Computed values

Within GGA-PBEsol, Bi₂O₂Se (bismuth oxyselenide) in No. 139 (biaxially strained by -0.8% in the (001) plane) is found to have a volume of 18.1 Å³ per atom. Experimentally, unstrained Bi2O2Se (I4/mmm) has a volume of 18.49 Å³/atom (diffraction).
Si in Pm-3m was studied in GGA-PBE, where its lattice constant a equals 2.530 Å, its density equals 2.881 g/cm³, its mean distance to the nearest neighbour equals 2.530 Å, its shortest distance from Si to its first shell of neighbours equals 2.530 Å and its longest distance from Si to its first shell of neighbours equals 2.530 Å. Measurements on Si (phase not stated) find a density of 2.33 g/cm³ (77 K).
Within r2SCAN meta-GGA, Cu₃PS₄ (copper(I) tetrathiophosphate) in No. 6 (biaxially strained by -1.6% in the (001) plane) is found to have a density of states within about 0.2 eV of the Fermi level of 0.378 states/eV per atom, an energy relative to the unstrained cell of 5.096 meV/atom and a mean in-plane stress, positive in tension of -2.743 GPa.
Sr₂ZrSnO₆ in No. 25 was studied in rigid-ion Morse (force field) (remark: doubtful), where its volume equals 14.0 Å³ per atom.
Na3GdBr6 in R3 (+0.75% uniaxial strain along [0001]) was studied in HSEsol, where its net moment equals 0.70 μB per atom.
Within PET-MAD-S 1.6 (machine-learned potential), kesterite copper zinc tin selenide in No. 82 (biaxially strained by +2.4% in the (001) plane) is found to have a volume of 23.6 Å³ per atom. Measurements on unstrained Cu2ZnSnSe4 (I-42m) find a volume of 22.93 Å³/atom (diffraction).
Within DFT-LDA, KCd₄P₃ in No. 166 is found to have an energy of formation of -0.18 eV per atom.
Within PET-OMat-S (machine-learned potential), ordered Zr₀.₄Ti₀.₆N in No. 166 (under uniaxial strain of -2% in the [11̄00] direction) is found to have an energy relative to the unstrained cell of 4.311 meV/atom and a uniaxial stress, positive in tension of -6.487 GPa.